{"compound": "MoSe4V", "system": "isolated sheet", "method": "PBEsol", "magnetic moment per atom [μB/atom]": 0.01}
{"compound": "CuKN2V", "space_group": "P-4m2", "system": "-1.5% equibiaxial strain in (001)", "method": "PBEsol", "remark": "doubtful", "magnetic moment per atom [μB/atom]": 0.13}
{"compound": "VPt2NiSi2", "space_group": "Pmc21", "method": "PBEsol", "magnetic moment per atom [μB/atom]": 0.30}
{"compound": "MnMoP3Ta", "space_group": "R3", "method": "r2SCAN", "magnetic moment per atom [μB/atom]": 0.46}
{"compound": "HfO4V", "space_group": "I-4m2", "method": "PBE", "magnetic moment per atom [μB/atom]": 0.17}
{"compound": "CoO6RuSb2", "space_group": "P4mm", "system": "at 2 GPa", "method": "rev-vdW-DF2", "magnetic moment per atom [μB/atom]": 0.23}
{"compound": "cobalt", "space_group": "Fm-3m", "measured": "saturation moment per atom = 1.75 μB (fcc)", "method": "PBEsol", "magnetic moment per atom [μB/atom]": 1.61}
{"compound": "CaCrLu2O6", "space_group": "R-3", "system": "keeping the CaLa2CrO6 lattice", "method": "revPBE", "magnetic moment per atom [μB/atom]": 0.20}
{"compound": "iron dioxide", "space_group": "Fd-3m", "method": "PBE", "magnetic moment per atom [μB/atom]": 0.67}
{"compound": "VWO5", "space_group": "Pmn21", "system": "at 6 GPa", "method": "TPSS", "magnetic moment per atom [μB/atom]": 0.11}
{"compound": "HfO6RuSr2", "space_group": "C2/m", "method": "TPSS", "magnetic moment per atom [μB/atom]": 0.20}
{"compound": "FeMnPd6", "space_group": "P4/mmm", "system": "keeping the MnFeNi6 lattice", "method": "PBEsol", "magnetic moment per atom [μB/atom]": 0.99}
{"compound": "BrFe2P", "space_group": "P4mm", "system": "moments aligned ferromagnetically", "method": "LDA", "magnetic moment per atom [μB/atom]": 1.10}
{"compound": "cubic cobalt(II,III) oxide", "method": "PBEsol+U", "magnetic moment per atom [μB/atom]": 1.04}
{"compound": "Co3SSe2", "space_group": "P4/nmm", "system": "keeping the Fe3SSe2 lattice", "method": "LDA", "magnetic moment per atom [μB/atom]": 0.00}
{"compound": "Mn2SSe", "space_group": "P4mm", "method": "HSE06", "magnetic moment per atom [μB/atom]": 0.00}
{"compound": "MoVS2Se2", "space_group": "P-6m2", "system": "+2.4% biaxial strain in the (0001) plane", "method": "LDA", "magnetic moment per atom [μB/atom]": 0.00}
{"compound": "CGa2Mn6N", "space_group": "P4/mmm", "system": "uniaxial strain ∥ [001]: -2.25%", "method": "PBE", "magnetic moment per atom [μB/atom]": 0.70}
{"compound": "B2 cobalt aluminide", "system": "keeping the CoFe lattice", "method": "PBE", "magnetic moment per atom [μB/atom]": 0.00}
{"compound": "Co2Fe2MnNiPdPt", "space_group": "R3m", "method": "PBE", "magnetic moment per atom [μB/atom]": 1.74}
{"compound": "Co3Pt2Cu3", "space_group": "P4mm", "method": "LAK", "magnetic moment per atom [μB/atom]": 0.82}
{"compound": "MnS2Zn", "space_group": "Cm", "system": "-1% equibiaxial strain in (010)", "method": "HSE06", "magnetic moment per atom [μB/atom]": 0.00}
{"compound": "rhombohedral lanthanum ferrite", "measured": "LaFeO3 (orthorhombic perovskite, Pnma): saturation moment per atom = 0.0088 μB (single crystal, in a saturating field, weak ferromagnetic moment of canted antiferromagnet)", "method": "PBEsol", "magnetic moment per atom [μB/atom]": 0.00}
{"compound": "CuFe", "space_group": "R-3m", "measured": "CuFe (alloy, Fm-3m): saturation moment per atom = 1.162 μB (0 K, saturation magnetization)", "method": "revPBE", "magnetic moment per atom [μB/atom]": 1.16}
{"compound": "Fe2Ni5Pt3", "space_group": "P4/mmm", "method": "PBEsol", "magnetic moment per atom [μB/atom]": 0.90}
{"compound": "MnPd3", "space_group": "Pm-3m", "method": "PBE", "magnetic moment per atom [μB/atom]": 1.09}
{"compound": "Br5Cs3Mn", "space_group": "I4/mcm", "method": "LDA", "magnetic moment per atom [μB/atom]": 0.56}
{"compound": "B4Cr4FeMn", "space_group": "P4/m", "method": "r2SCAN", "magnetic moment per atom [μB/atom]": 0.55}
{"compound": "rhombohedral bismuth ferrite", "measured": "BiFeO3 (perovskite): saturation moment per atom = 0.01 μB (in a saturating field, 5 K, weak ferromagnetism of canted antiferromagnet, epitaxial film, SQUID magnetometry)", "method": "LAK", "magnetic moment per atom [μB/atom]": 0.00}
{"compound": "Nd4O8PbSr", "space_group": "Amm2", "method": "r2SCAN", "magnetic moment per atom [μB/atom]": 0.86}
{"compound": "Bi2CaMn", "space_group": "P4/nmm", "system": "+2.4% equibiaxial strain in (100)", "method": "LDA", "magnetic moment per atom [μB/atom]": 0.00}
{"compound": "O4TaV", "space_group": "Cmmm", "system": "ferromagnetic (110) planes stacked antiferromagnetically", "method": "PBE", "magnetic moment per atom [μB/atom]": 0.00}